DFT results

Crystal & Space group & System & Method & Computed smallest valence-to-conduction band gap at the same k-point [eV] & lab value \\
\hline
SnS & - & sheet & SCAN & 1.629 & - \\
CLYC (YLiCs$_2$Cl$_6$) & - & +2% uniaxial deformation along [110] & GW (G₀W₀@PBE) & 7.734 & unstrained YLiCs2Cl6 (Fm-3m): band gap 7.5 eV (estimate from optical spectroscopy) \\
SnPF & P3m1, #156 & keeping the SnAsF lattice & PBE+D3(BJ) & 1.063 & - \\
Sn$_4$Ge$_4$Se$_7$Te & Pm, #6 & +3% uniaxial deformation along [100] & DFT (r2SCAN) & 1.065 & - \\
Al$_3$PAs$_2$ & P3m1, #156 & - & HSE03 & 2.649 & - \\
Li2Ga2SiGe3O12 & P1 & on the lattice of Li2Al2SiGe3O12 & DFT (PBE) & 3.428 & - \\
Y$_2$LiNaSe$_4$ & Cm, #8 & keeping the NaLiY$_2$S$_4$ lattice & HSE06@PBE & 2.116 & - \\
NbLiS$_3$ & R3c, #161 & (0001) in-plane biaxial strain of +1.5% & hybrid DFT (HSE06) & 1.635 & - \\
TaYO$_4$ & P-4m2, #115 & - & hybrid DFT (HSE06) & 4.412 & TaYO4 (C2/c): band gap 5.0 eV (transmittance) \\
ZnCdSe$_2$ & P3m1, #156 & - & DFT (LDA) & 0.520 & ZnCdSe2 (alloy, F-43m): band gap 2.1 eV (experimental value quoted from Adachi's 2009 compilation) \\
ZnLiP & F-43m, #216 & - & DFT (PBE) & 1.730 & - \\
Ba$_2$OS & R-3m, #166 & (0001) in-plane biaxial strain of +1% & HSE06@PBE & 3.236 & - \\
Ga$_3$AlO$_6$ & R3, #146 & under biaxial strain of +1.6% in the (10-10) plane, other dimensions fixed & HSE06@PBE & 4.810 & Al0.5Ga1.5O3 (alloy, monoclinic beta, C2/m): band gap 5.15 eV (film, XPS energy loss onset) \\
ZnMgSe$_2$ & P6$_3$mc, #186 & at a pressure of 8 GPa & GLLB-SC & 3.569 & - \\
cubic CdKF$_3$ & - & at a pressure of 6 GPa & GLLB-SC & 8.424 & - \\
In2GaAlO6 & R3 & +3% shear strain between [11-20] and [1-100] & PBE0@PBE & 4.598 & - \\
Re$_3$Te$_2$Se$_2$Br & - & 2D sheet, biaxial in-plane strain ε = +1% & DFT (PBE) & 1.101 & - \\
TiZrBa$_2$O$_6$ & P4/mmm, #123 & +2% uniaxial deformation along [110] & LAK & 2.940 & - \\
B$_4$PAs$_2$Sb & Pmm2, #25 & - & DFT (r2SCAN) & 0.959 & - \\
Y$_2$Mg$_3$As$_4$ & P-43m, #215 & - & DFT (PBE) & 1.708 & - \\
AlInN$_2$ & P3m1, #156 & - & WC & 0.804 & Al0.5In0.5N (alloy, wurtzite, P63mc): optical gap 2.56 eV (film, sputtered on sapphire, degenerate n-type 10^20-10^21 cm-3, Burstein-Moss shifted) \\
LiCuBr2 & - & sheet, +1% uniaxial strain in its plane, at right angles to a shortest lattice vector & GLLB-SC & 4.983 & - \\
InScN$_2$ & P4/mmm, #123 & - & DFT (r2SCAN) & 1.510 & - \\
AlScLa$_2$O$_6$ & I4/m, #87 & (001) in-plane biaxial strain of +2% & DFT (PBE) & 3.754 & - \\